Crystal; Space group; Case; Functional; Remark; Result; experimental value
tetragonal Y-Ti-Co compound YTi2Co3; P4/mmm; (110) surface plane, 10.5 Å slab; hybrid DFT (HSE06); -; electron work function 3.8 eV; -
tetragonal strontium cobalt silicide SrCoSi; P4/nmm; (100) surface plane, 3.9 Å slab; hybrid DFT (HSE06); -; calculated band gap Eg 0.0 eV; -
RuSe2; C2/m; sheet, 2 layers; rev-vdW-DF2; -; CBM depth below vacuum 4.7 eV; -
rhombohedral scandium tantalum oxide Sc6TaO12; R-3; (10-11) surface plane, 11.8 Å slab; r²SCAN+rVV10; doubtful: the cells may differ in a second way, such as a distortion that only some of them made, so their differences needn't come from the stated change; surface energy per unit area 1.6 J m⁻²; -
monoclinic calcium vanadium manganese oxide Ca2VMnO7; Cm; -; optB88-vdW; -; highest spin moment of any atom 1.516 Bohr magnetons; -
hexagonal tin oxide SnO2; P6_3/mmc; -; HSE06+BSE; -; lowest direct exciton binding energy 1.065 eV; SnO2 (P42/mnm): exciton binding 0.03 eV (from the exciton spectra)
rhombohedral Mg-La-Pd compound MgLaPd2; R-3m; neutral palladium vacancy, 64-atom cell, μi = μi(pure element); DFT (r2SCAN); -; E_f 1.5 eV; -
tetragonal Ta-Nb-In compound TaNbIn; I4mm; -; DFT (PBEsol); -; "C13 102.7 GPa; C33 208.5 GPa; C44 105.7 GPa; νH 0.286; longitudinal sound speed in the polycrystalline material 4.694 km/s; isotropic aggregate VS 2.569 km/s"; -
tetragonal In2AsBi; I-42d; (110) surface plane, 6.9 Å slab; sX-LDA; -; calculated band gap Eg 0.3 eV; -
Zr4TiC5; I4/mmm; -; HISS; -; calculated band gap Eg 0.0 eV; -
monoclinic Ni-Pd-Au-Sn compound NiPdAu4Sn8; C2/m; -; DFT (PBEsol); -; volume per atom 22 Å^3/atom; -
tetragonal europium rhodium aluminum germanide EuRhAl4Ge2; P4/mmm; -; DFT (r2SCAN); -; calculated band gap Eg 0.0 eV; -
orthorhombic Cd4S3Se; Pmn2_1; (010) surface plane, 14.4 Å slab; MACE-MPA-0 (machine-learned potential); -; surface energy per unit area 0.3 J m⁻²; -
zinc-blende ZnS; F-43m; Au substituting for Zn, 3.7% Au; hybrid DFT (HSE06); doubtful: the cells may be in different spin or electronic states, so their differences needn't come from the stated change; calculated widest DOS gap near the Fermi level EF 2.280 eV; undoped ZnS (sphalerite, F-43m): band gap 3.6 eV
tetragonal Nb-Pd compound NbPd4; I4/m; (100) surface plane, 6.2 Å slab; WC; -; DOS near EF (about ±0.2 eV) 0.963 states/eV per atom; -
triclinic Pt-Cu-Al compound Pt4Cu5Al; P-1; (100) surface plane, 8.4 Å slab; DFT (r2SCAN); -; calculated band gap Eg 0.0 eV; -
orthorhombic V-Ni-Ga compound V4NiGa; Cmmm; (010) surface plane, 18.6 Å slab; hybrid DFT (HSE06); -; calculated band gap Eg 0.0 eV; -
cubic niobium oxide NbO; Pm-3m; scandium dopant on a niobium site, 1/12 substitution; r²SCAN+rVV10; -; DOS near EF (about ±0.4 eV) 0.299 states/eV per atom; -
tetragonal Ti2Mn2Rh2GaAl; P-4m2; neutral rhodium antisite on the titanium site (site 2 of 2), 32-atom cell, μi = μi(pure element); PET-OMat-S (machine-learned potential); -; E_f 1.4 eV; -
Ta2W2Se7Te; Pm; Nb substituting for Ta (next to 5 Se and 1 Te), 1 in 4; BEEF-vdW; -; DOS near EF (about ±0.4 eV) 0.458 states/eV per atom; -
TaIrSi; Pnma; -; DFT-LDA; -; DOS near EF (about ±0.4 eV) 0.322 states/eV per atom; -
hexagonal potassium chromium oxide KCrO2; P6_3/mmc; (11-20) surface plane, 7.6 Å slab; HSEsol; not the ground state; calculated band gap Eg 2.0 eV; -
trigonal barium manganese tungsten oxide BaMnWO6; P312; (11-20) surface plane, 5.1 Å slab; DFT (PBEsol); -; total magnetic moment per atom 0.3 Bohr magnetons per atom; -
monoclinic NbSe2Br2; C2/m; phosphorus dopant on a selenium site (site 1 of 2), 1/20 substitution; DD-RSH-CAM; -; "calculated widest DOS gap near the Fermi level EF 1.569 eV; calculated E_gap (HOMO-LUMO) 1.569 eV; net spin magnetisation per cell 1 Bohr magnetons; highest spin moment of any atom 0.374 Bohr magnetons"; -